Task: estimate the revPBE result for monoclinic Cr2F5 in C2/c.
Answer: net moment 1.00 μB per atom

Task: estimate the rigid-ion Morse (force field) result for monoclinic GeSi2O6 in C2 (+1% biaxial strain in the (001) plane).
Answer: volume 14.0 Å³ per atom

Task: estimate the PBEsol result for ilmenite-type SnCaO3 (+0.5% uniaxial strain along [0001]).
Answer: lattice constant a 5.506 Å, lattice constant c 15.33 Å, density 5.120 g/cm³, mean distance to the nearest neighbour 2.108 Å, shortest distance from O to its first shell of neighbours 2.064 Å and longest distance from O to its first shell of neighbours 2.452 Å
In the lab, unstrained SnCaO3 (R-3) shows a = 5.487, c = 15.287 Å (diffraction). In the lab, unstrained SnCaO3 (perovskite type, Pnma) shows a density of 5.572 g/cm³ (X-ray cell volume).

Task: estimate the PBE result for orthorhombic MoW2O9 in Cmmm (-1% biaxial strain in the (001) plane).
Answer: lattice constant a 7.385 Å, lattice constant b 12.76 Å, lattice constant c 3.834 Å, density 5.585 g/cm³, mean distance to the nearest neighbour 1.905 Å and shortest distance from W to its first shell of neighbours 1.906 Å

Q: What does PBE give for cubic Sb in Pm-3m (remark: doubtful)?
A: The density of states within about 0.2 eV of the Fermi level is 0.500 states/eV per atom.

Task: estimate the PBE result for trigonal ordered Sn0.5Si0.5O2 in P321.
Answer: hole mass (harmonic mean over directions) 1.461 m_e

Task: estimate the r2SCAN result for CoRh2O4 in Fd-3m (+2% biaxial strain in the (001) plane).
Answer: largest spin moment on one atom 2.569 μB and mean in-plane stress, positive in tension 4.792 GPa
In experiments on unstrained CoRh2O4 (cubic spinel, Fd-3m), the ordered moment is 3.11 μB (for Co, 4 K, neutron powder diffraction).

Q: What does r2SCAN give for rhombohedral AuLiF6 in R-3 (+1.6% biaxial strain in the (0001) plane)?
A: The lowest optical phonon at the zone centre (negative if imaginary) is 120.4 cm⁻¹.

Task: estimate the PBEsol result for B1 VC (remark: without LO-TO splitting).
Answer: top optical phonon 573 cm⁻¹

Q: What does LDA give for trigonal YLaSe3 in P3m1 (remark: doubtful)?
A: The mean electron mass is 0.52 electron masses.

Q: What does PBEsol give for orthorhombic NiCoSi2 in Pmn21 (+2% biaxial strain in the (001) plane, other dimensions held)?
A: The mean distance to the nearest neighbour is 2.281 Å, the shortest distance from Co to its first shell of neighbours is 2.294 Å and the longest distance from Co to its first shell of neighbours is 2.733 Å.

Task: estimate the LDA result for orthorhombic ordered Ge0.5Si0.5O2 in Imm2 (remark: doubtful: it includes the strain energy of another functional's geometry).
Answer: energy relative to the P-421m order 6.081 meV/atom

Task: estimate the SevenNet-0 (machine-learned potential) result for CdMnSe2 in P3m1 (remark: without LO-TO splitting).
Answer: top optical phonon 209 cm⁻¹

Q: What does GLLB-SC give for tetragonal TiZrHf2S8 in P-42m (at 5 GPa) (remark: doubtful)?
A: The hole mass (harmonic mean over directions) is 1.421 m_e.

Task: estimate the PBE result for a two-dimensional structure of SnGeBi4Te8 (+0.75% uniaxial strain in its plane, at right angles to a shortest lattice vector).
Answer: computed smallest direct gap 0.950 eV

Q: What does LDA give for a two-dimensional structure of CrAsSe4 (+3% biaxial strain in its plane)?
A: The net moment is 0.30 μB per atom.